When the (111) face of Cu3Au-type MnNi₃ (film 6.2 angstroms in thickness) is calculated with PBE, the work function is 4.76 eV.

We ran PW91 on a (110)-oriented film of ReRh (roughly 10 Å in thickness, a {100} face of the cubic parent, outermost rhodium substituted with platinum) and found that its work function is 5.11 eV.

We ran r2SCAN+rVV10 on germanium substituting for antimony in AsIn₄P₂Sb [P1] (substituted fraction x = 1/4) and found that its theoretical gap between filled and empty levels is 0.000 eV.

We ran HSE06 on the (100) face of marcasite-type RuSb₂ [Pnnm] (film 12.0 angstroms in thickness) (remark: doubtful: the step to a band edge, which was taken from another method's bands, may not hold here) and found that its theoretical band gap is 0.00 eV. Measurements on bulk RuSb2 (marcasite, Pnnm) find a band gap of 0.29 eV (single crystal, electrical resistivity).

We ran PBEsol on BiHf₂LiO₆ [R3] and found that its volume is 12.8 Å³ per atom.

When NaO₂V [C2/m] (in-plane biaxial strain of +1.5%, (001) orientation ({0001} in the parent hexagonal cell)) is calculated with WC (remark: not the ground state), the largest spin moment on one atom is 1.825 μB. Experiment gives unstrained NaO2V (C2/m) an ordered moment of 0.98 μB (powder, for V).

We ran optB86b-vdW on Mo₂Ta [Fmmm] (remark: doubtful: it includes the strain energy of another functional's geometry) and found that its energy of formation is -0.08 eV per atom.

When a neutral missing magnesium atom (next to 8 Cu and 4 Mg) in Cu₅Mg₃ [C222] (Mg-rich limit, 32-atom supercell) is calculated with PET-OMAD-S (machine-learned potential), the defect formation energy is 0.77 eV.

When a neutral missing lanthanum atom in LaRbS₂ [R3̄m] (calculated in a cell of 28 atoms) is calculated with PBEsol, the net spin moment of the cell is 3 μB and the largest spin moment on one atom is 0.301 μB.

When the (100) surface of HfZrSe4 [I-4m2] (7.9 Å film) is calculated with PBEsol (remark: doubtful: the cell's symmetry or starting geometry may have kept it from a lower structure), the ionization potential is 5.45 eV.

When orthorhombic GePd is calculated with PBE, the density of states within about 0.4 eV of the Fermi level is 0.300 states/eV per atom.

When a two-dimensional crystal of 6R-S₂Ta (2-layer stack) is calculated with PBE+D3(BJ), the mean distance to the nearest neighbour is 2.467 Å, the height between the outermost atoms is 8.964 Å and the mean spacing of the layers is 5.854 Å.